Computed values

Compound; Space group; System; Method; Remark; Result; experimental value
beryllium magnesium zinc oxide (Be2MgZn2O5); Cm; -3% biaxial strain parallel to (001); PBEsol; doubtful; directionally averaged hole effective mass (harmonic mean) 1.549 m_0; -
NiAgCu2 intermetallic; P4mm; -; SevenNet-0 (machine-learned potential); -; compression modulus 138 GPa; -
SnO; -; sheet; PBE; -; calculated minimum direct energy gap 2.168 eV; -
4H-Ge; -; +4.5% biaxial strain parallel to (0001); GFN1-xTB (tight binding); -; volume per atom 25.9 Å^3/atom; unstrained Ge (Fd-3m): volume = 22.64 Å³/atom (298 K, diffraction)
GeSb2STe3; -; 2D sheet; RPBE; doubtful; IP 4.92 eV; -
In2GeSiO7; Cm; +2% biaxial strain parallel to (001); PBEsol; -; volume per atom 12.6 Å^3/atom; -
tungsten molybdenum oxide (WMoO6); P4cc; -0.5% biaxial strain parallel to (001); LDA; doubtful: it includes the strain energy of another functional's geometry; strain energy -0.779 meV per atom; -
PtPdSi2; Pmn21; +2.4% biaxial strain in the (100) plane; PBEsol; -; volume per atom 15.0 Å^3/atom; -
barium titanium zirconium oxide (Ba3Ti2ZrO9); Cmmm; -2.4% biaxial strain in (001), no Poisson relaxation; revTPSS; doubtful; directionally averaged hole effective mass (harmonic mean) 1.209 m_0; -
RePdAgIn intermetallic; F-43m; -; MACE-MPA-0 (machine-learned potential); -; lowest ω_opt(Γ) (< 0 if imaginary) 79.31 cm⁻¹; -
HgPb2Sn intermetallic; Cm; under 1.5 GPa; LDA (VWN); -; "density of states at the Fermi energy 0.487 states/eV per atom; mean magnitude of the group velocity on the Fermi surface 10.52 10⁵ m/s"; -
barium strontium hafnium oxide (BaSrHf2O6); Imm2; same cell size and shape as BaSrTi2O6; HSE06; -; calculated minimum direct energy gap 5.809 eV; -
aluminum cadmium indium oxide (AlCdInO4); R3m; under 7.5 GPa; r2SCAN; -; volume per atom 11.7 Å^3/atom; -
Cu4ICl3; P-43m; -; MACE-MPA-0 (machine-learned potential); -; volume per atom 22.1 Å^3/atom; -
lead zirconium tantalum oxide (Pb2ZrTaO6); P4/mmm; -; PBEsol; -; E_f -2.33 eV atom⁻¹; -
hafnium vanadium oxide (HfV3O8); C2/m; -; PET-OMat-S (machine-learned potential); without LO-TO splitting; highest Γ-point phonon frequency 774 cm⁻¹; -
NbSi2CGe2; P3m1; -; PBE; -; volume per atom 15.9 Å^3/atom; -
copper gallium sulfide (CuGaS2); P3m1; -; PBE; -; E_f -0.49 eV atom⁻¹; -
Ti3Nb2Cr3N8; Pm; +3.6% biaxial strain in the (010) plane; PBEsol; -; net magnetization 0.40 μB/atom; -
magnesium cadmium zinc telluride (MgCd3Zn2Te6); P3m1; -; PBEsol; -; calculated energy gap 0.83 eV; -
GaBAs2; R3m; -; PBE; -; "D_calc 5.122 g/cm^3; average nearest-neighbor distance 2.196 Å; cell parameter a 3.729 Å; unit-cell edge length c 18.60 Å; d_avg (As site to first-shell neighbours) 2.260 Å"; -
KAlMo2O8; P-3m1; -; LDA; doubtful; electron effective mass m* 3.51 m_0; -
WNb3S8; P-6m2; +2% biaxial strain in the (0001) plane, other dimensions held; PBE+D3(BJ); -; "strain energy 10.70 meV per atom; mean in-plane stress (negative in compression) 4.798 GPa"; -
Ir3PdGeSi3; Pm; -; PBE; doubtful: it includes the strain energy of another functional's geometry; E_f -0.59 eV atom⁻¹; -